Computed values

PbSnSi2Se6 (P312, #149) by LDA (remark: without LO-TO splitting) → maximum zone-center phonon frequency (no LO-TO splitting) 516 cm⁻¹
CaCl2-type PtO2, -4.5% uniaxial strain along [001], other dimensions held by PET-OMAD-S+D3(BJ) (machine-learned potential) (remark: without LO-TO splitting) → maximum zone-center phonon frequency (no LO-TO splitting) 743 cm⁻¹; vs measured: unstrained PtO2 (α, P-3m1): highest zone-centre phonon = 560 cm⁻¹ (Eg, highest of Raman-active modes only, Raman scattering)
BiSbO4 (I41/a, #88) by LDA (remark: without LO-TO splitting) → maximum zone-center phonon frequency (no LO-TO splitting) 658 cm⁻¹; vs measured: BiSbO4 (C2/c): highest zone-centre phonon = 783 cm⁻¹ (powder, Raman)
Eu4SSe2Te (Cmmm, #65) by r2SCAN (remark: without LO-TO splitting) → maximum zone-center phonon frequency (no LO-TO splitting) 203 cm⁻¹
InTl2CsCl6 (R3, #146), on the lattice of CsK2InCl6 by HSE06 (remark: without LO-TO splitting) → maximum zone-center phonon frequency (no LO-TO splitting) 269 cm⁻¹
IrBiS (Pca21) by PBEsol (remark: without LO-TO splitting) → maximum zone-center phonon frequency (no LO-TO splitting) 343 cm⁻¹; vs measured: IrBiS (P213): highest zone-centre phonon = 328.8 cm⁻¹ (single crystal, 295 K, Raman)
Ca2Co2Ge2C (C2/m) by PET-OMat-S (machine-learned potential) (remark: without LO-TO splitting) → maximum zone-center phonon frequency (no LO-TO splitting) 905 cm⁻¹
Zn4CaSe5 (I-4m2, #119) by r2SCAN (remark: without LO-TO splitting) → maximum zone-center phonon frequency (no LO-TO splitting) 287 cm⁻¹